{"formula": "LiPbN", "sg": "P6_3mc", "xc": "vdW-DF-cx", "atomic volume [A^3/atom]": 17.0}
{"formula": "CsCl-type FeV", "case": "ε_biax = -2% in the (001) plane", "xc": "PBEsol", "atomic volume [A^3/atom]": 11.3, "observed": "unstrained FeV (Pm-3m): volume = 12.32 Å³/atom (diffraction)"}
{"formula": "ferroelectric LiTaO3", "sg": "R3c", "case": "ε_biax = -0.8% in the (10-10) plane", "xc": "PBEsol", "atomic volume [A^3/atom]": 10.4, "observed": "unstrained LiTaO3 (R3c): volume = 10.56 Å³/atom (diffraction)"}
{"formula": "As4Se3", "sg": "R-3m", "case": "at 1.5 GPa", "xc": "r2SCAN+D3(BJ)", "atomic volume [A^3/atom]": 21.9}
{"formula": "In2Ga2AlP5", "sg": "Imm2", "xc": "r2SCAN+D3(BJ)", "atomic volume [A^3/atom]": 22.1}
{"formula": "rhombohedral Se", "sg": "R-3", "xc": "PET-MAD-S 1.6+D3(BJ) (machine-learned potential)", "remark": "doubtful: it relaxed to a cell whose proportions differ from the given one's by over 8%", "atomic volume [A^3/atom]": 27.5, "observed": "volume = 27.51 Å³/atom (diffraction)"}
{"formula": "Ge3Si", "sg": "C2/m", "xc": "PET-OMAD-S (machine-learned potential)", "atomic volume [A^3/atom]": 22.0}
{"formula": "SrCaCd4O6", "sg": "C2", "xc": "r²SCAN", "atomic volume [A^3/atom]": 13.8}
{"formula": "SrIn2SnO6", "sg": "R3", "xc": "SevenNet-l3i5 (machine-learned potential)", "atomic volume [A^3/atom]": 14.2}
{"formula": "Ca2AgSb", "sg": "Fm-3m", "xc": "LDA", "atomic volume [A^3/atom]": 24.3}
{"formula": "MgHgS2", "sg": "P3m1", "xc": "HSE06", "atomic volume [A^3/atom]": 24.3}
{"formula": "YSbV2O8", "sg": "I-4m2", "xc": "LDA", "atomic volume [A^3/atom]": 13.0}